Calculated properties

Task: estimate the OFR2 result for SrLa₂Ga₃ (P4/mmm, tetragonal).
Answer: calculated electronic band gap 0.00 eV

Task: estimate the MS-B86bl result for L12 ZrPt3 (Pm-3m) (+1.5% biaxial strain in the (001) plane, other dimensions held).
Answer: density of states N(E) averaged over approximately E_F ± 0.2 eV 0.130 states/eV per atom, energy relative to the unstrained structure 11.88 meV atom⁻¹ and average in-plane normal stress (+ tensile, − compressive) 7.654 GPa

Task: estimate the HSE12s+SOC result for AuAgO₂ (Pmna, orthorhombic).
Answer: calculated electronic band gap 2.28 eV

Q: What does DD-r2SCANH give for ZnI₂ (P-3m1, trigonal)?
A: The calculated smallest direct gap is 3.961 eV.
As measured, ZnI2 (I41/acd) has a band gap of 4.75 eV.

Task: estimate the HSE06 result for PbSi4C (Imm2) (-1.2% uniaxial strain along [010]).
Answer: lowest optical phonon frequency at Γ (imaginary shown as negative) 62.94 cm^-1

Q: What does PBEsol+U give for Cu₃N (Pm-3m, cubic) ((110) biaxial strain, ε = +0.8%)?
A: The volume is 13.9 Å^3/atom.
Experimentally, unstrained Cu3N (Pm-3m) has a volume of 13.87 Å³/atom (diffraction).

Q: What does HSE06 give for Na₂YAgI₅Br (P1, triclinic)?
A: The calculated smallest direct gap is 4.218 eV.

Task: estimate the PBEsol result for LaAu₂Ag₂ (I4/mmm, tetragonal).
Answer: density of states N(E) averaged over approximately E_F ± 0.2 eV 0.422 states/eV per atom, G_VRH 22.99 GPa, Young's modulus (Voigt–Reuss–Hill average) 64.07 GPa, stiffness matrix element C11 110.0 GPa, stiffness matrix element C12 99.37 GPa and stiffness matrix element C13 82.59 GPa

Task: estimate the HSE06 result for MgLaNO (P4/mmm).
Answer: calculated smallest direct gap 1.644 eV

Q: What does M06 give for Ga₂Al₃PSb₄ (R3m, rhombohedral) ([0001]–[11-20] shear strain: +4.5%)?
A: The calculated smallest direct gap is 1.105 eV.

Q: What does r²SCAN give for CdZnPb₂Sb₄ (I-4, tetragonal) (remark: without LO-TO splitting)?
A: The maximum zone-center phonon frequency (no LO-TO splitting) is 183 cm^-1.

Task: estimate the PBEsol result for MgRuO4 (Pnc2) (+1.6% biaxial strain in the (001) plane) (remark: without LO-TO splitting).
Answer: maximum zone-center phonon frequency (no LO-TO splitting) 714 cm^-1

Q: What does r²SCAN give for ScZrZn2 (Fm-3m)?
A: The formation energy per atom is -0.34 eV per atom.

Task: estimate the PBEsol result for Ti₂VSi₃ (Amm2, orthorhombic).
Answer: lowest optical phonon frequency at Γ (imaginary shown as negative) 151.5 cm^-1

Q: What does HSE06 give for ScAl3O6 (P-6m2) (on the lattice of ScGa3O6)?
A: The calculated electronic band gap is 4.20 eV.

Task: estimate the r²SCAN result for Hg4ZnSe2Te3 (Imm2) (+4.5% shear strain between [001] and [010]).
Answer: energy relative to the unstrained structure 4.179 meV atom⁻¹ and shear component of the stress tensor 0.951 GPa

Q: What does HISS give for CrAl₄ (Im-3m, cubic) (remark: doubtful: the gap is so narrow that the bands may be inverted)?
A: The CBM effective mass is 0.08 m₀.

Task: estimate the B3LYP result for GaAl₂As₃ (Cmc2₁, orthorhombic).
Answer: calculated electronic band gap 2.45 eV

Q: What does HSE06 give for Y4Ga2N (I4/mmm)?
A: The density of states N(E) averaged over approximately E_F ± 0.2 eV is 0.379 states/eV per atom.

Q: What does MACE-MPA-0 (machine-learned potential) give for MgBiO₃ (R-3, rhombohedral) ((10-10) biaxial strain, ε = -2%) (remark: without LO-TO splitting)?
A: The maximum zone-center phonon frequency (no LO-TO splitting) is 597 cm^-1.

Task: estimate the r²SCAN result for Zn₅S₃TeSe (P1, triclinic).
Answer: formation energy per atom -0.85 eV per atom

Task: estimate the HSE06 result for V₃Pd₂ (I4/mmm, tetragonal).
Answer: calculated electronic band gap 0.00 eV

Task: estimate the r²SCAN result for FrMnBr₃ (P6₃/mmc, hexagonal) (remark: not the ground state).
Answer: magnetic moment per atom 1.00 Bohr magnetons per atom

Task: estimate the PBEsol result for TiTe3 (P4/mmm).
Answer: bulk elastic modulus 59 GPa

Q: What does PBEsol give for zinc-blende InP (F-43m)?
A: The volume is 25.4 Å^3/atom.
In the lab, it shows a volume of 25.41 Å³/atom (diffraction).

Q: What does MS-PBEl give for Cu (Fm-3m) (-1% uniaxial strain along [110])?
A: The calculated electronic band gap is 0.00 eV.
In the lab, unstrained Cu (Fm-3m) shows a band gap of 0 eV (a metal, no gap).

Q: What does PBEsol give for K2PtBr4 (P4/mmm)?
A: The volume is 33.1 Å^3/atom.

Task: estimate the AM05 result for AgNiSn (P4₂/mmc, tetragonal) (remark: doubtful: it includes the strain energy of another functional's geometry).
Answer: formation energy per atom -0.08 eV per atom

Q: What does B3LYP give for wulfenite (PbMoO₄) (I4₁/a, tetragonal) (3 GPa)?
A: The volume is 15.1 Å^3/atom.
In the lab, PbMoO4 (I41/a) at ambient pressure shows a volume of 14.88 Å³/atom (diffraction).

Task: estimate the MACE-MPA-0 (machine-learned potential) result for CaBiO₂I (Cmcm, orthorhombic).
Answer: bulk elastic modulus 44 GPa

Task: estimate the PBEsol result for Sc3Ga2N5 (R-3m) (remark: without LO-TO splitting).
Answer: maximum zone-center phonon frequency (no LO-TO splitting) 666 cm^-1

Q: What does PET-OMAD-S (machine-learned potential) give for Hg₃Zn₄Te₇ (I-4m2, tetragonal)?
A: The stiffness matrix element C44 is 24.39 GPa, the isotropic Poisson ratio (VRH) is 0.336, the isotropic aggregate V_P is 3.154 km/s, the S-wave velocity of the polycrystalline material is 1.568 km/s and the Debye temperature from elastic constants is 167.3 K.